First-principles data

## Nb2Se2STe, sheet, -1% uniaxial strain in its plane, at right angles to a shortest lattice vector
DFT-PBEsol results
lattice constant a: 3.438 Å
lattice constant b: 5.924 Å
mean distance to the nearest neighbour: 2.539 Å
height between the outermost atoms: 3.495 Å
shortest distance from Nb to its first shell of neighbours: 2.424 Å
longest distance from Nb to its first shell of neighbours: 2.794 Å

## SnGe (P63mc), +2.4% uniaxial strain along [0001]
DFT-r2SCAN results
volume: 29 Å³ per atom

## TaTe₂, sheet
optB86b-vdW results
remark: without LO-TO splitting
highest zone-center phonon frequency: 221 cm⁻¹

## ordered PtSSe₀.₅Te₀.₅ (Cm, #8)
optB88-vdW results
volume: 21 Å³ per atom

## ordered Hg₀.₅Mg₀.₅Se (P3m1, #156)
PET-OMat-S (machine-learned potential) results
lowest optical phonon at the zone centre (negative if imaginary): 36.61 cm⁻¹

## CuS₂ (Pnnm, #58), uniaxial strain ε = +1.5% along [100]
PET-OMat-S (machine-learned potential) results
volume: 17 Å³ per atom
experimental value: unstrained CuS2 (P21): volume = 15.50 Å³/atom (293 K, diffraction)

## ordered Hf₀.₂₅Ti₀.₇₅O₂ (C222, #21), pressure: 4 GPa
DFT-PBEsol results
mean electron effective mass: 0.63 electron masses

## Mg₃SbH₃ (Pm-3m, #221)
GLLB-SC results
mean electron effective mass: 0.31 electron masses